crystal & symmetry & case & functional & remark & maximum zone-center phonon frequency (no LO-TO splitting) [cm-1] & measured \\
\hline
SnGe10C3 & No. 44 & - & PET-MAD-S 1.6 (machine-learned potential) & without LO-TO splitting & 638 & - \\
Sc4AsTe3 & No. 65 & - & PET-OMAD-S (machine-learned potential) & without LO-TO splitting & 251 & - \\
GeSeTe & - & 2D slab, under an in-plane biaxial strain of +1% & SevenNet-0 (machine-learned potential) & without LO-TO splitting & 212 & - \\
Ag2AlO4 & No. 88 & - & MACE-MPA-0 (machine-learned potential) & without LO-TO splitting & 592 & - \\
Mg2PbH6 & No. 162 & - & PET-MAD-S 1.6 (machine-learned potential) & without LO-TO splitting & 1231 & - \\
C2N2O & No. 64 & - & r2SCAN+D4 & without LO-TO splitting & 2372 & - \\
CsRb3Cd4O2Te4 & No. 1 & - & SevenNet-l3i5 (machine-learned potential) & without LO-TO splitting & 514 & - \\
Cd5HgSe4Te2 & No. 156 & - & r2SCAN & without LO-TO splitting & 193 & - \\
Ti3Ni2Al & No. 123 & - & HSE06 & without LO-TO splitting & 302 & - \\
VCrGaC & P-3m1 & - & MACE-MPA-0 (machine-learned potential) & without LO-TO splitting & 570 & - \\
In6Se5S & No. 156 & - & PET-OMAD-S+D3(BJ) (machine-learned potential) & without LO-TO splitting & 265 & - \\
Ba6SSe3Te2 & No. 12 & - & PET-OMat-S+D3(BJ) (machine-learned potential) & without LO-TO splitting & 165 & - \\
MgAg2SiTe3S & No. 1 & - & PBEsol & without LO-TO splitting & 443 & - \\
TiWCo5RhAl4 & No. 47 & - & MACE-MPA-0 (machine-learned potential) & without LO-TO splitting & 342 & - \\
Ba2ZnAg3Sn4 & No. 115 & - & PET-OMat-S (machine-learned potential) & without LO-TO splitting & 148 & - \\
C6H5IN2 & P-1 & - & rVV10 & without LO-TO splitting & 3142 & - \\
HfRuIn5 & No. 123 & - & PBEsol & without LO-TO splitting & 218 & - \\
TaNi & No. 221 & - & EAM (force field) & without LO-TO splitting & 225 & - \\
RbBiSTe & R3m & - & SevenNet-0 (machine-learned potential) & without LO-TO splitting & 185 & - \\
HfZr2Ge2 & P3m1 & - & MACE-MPA-0 (machine-learned potential) & without LO-TO splitting & 240 & - \\
C4H12Br4FeP & No. 216 & (001) in-plane biaxial strain of +2%, no out-of-plane cell relaxation & r2SCAN+D3(BJ) & without LO-TO splitting & 3135 & - \\
KZrCl3 & P63/mmc & - & PET-OMat-S (machine-learned potential) & without LO-TO splitting & 264 & - \\
AlIr2Cu21 & No. 10 & - & PET-OMat-S (machine-learned potential) & without LO-TO splitting & 373 & - \\
Sn4Ge7C5 & No. 6 & - & PET-OMat-S (machine-learned potential) & without LO-TO splitting & 1078 & - \\
Mg3ZnN2O & No. 123 & - & CHGNet 0.3.0 (machine-learned potential) & without LO-TO splitting & 532 & - \\
RuCu4Au4 & No. 139 & - & PBEsol & without LO-TO splitting & 211 & - \\
Ti3In5 & No. 65 & - & PBEsol & without LO-TO splitting & 260 & - \\
CrGaB2O6 & No. 148 & - & PET-OMat-S (machine-learned potential) & without LO-TO splitting & 1213 & - \\
Pd3Se & No. 63 & - & MACE-MPA-0 (machine-learned potential) & without LO-TO splitting & 209 & - \\
3C-SiC & - & +1% (111) biaxial strain & PBEsol & without LO-TO splitting & 783 & unstrained SiC (3C (zinc blende), F-43m): highest zone-centre phonon 797.5 cm⁻¹ (292 K, FTIR reflectance) \\
AgAu4InSn2 & No. 25 & - & PET-MAD-S 1.6 (machine-learned potential) & doubtful: it relaxed to a cell whose proportions differ from the given one's by over 8%; without LO-TO splitting & 153 & - \\
Sb2AlNAs2 & No. 164 & - & PBEsol & without LO-TO splitting & 285 & - \\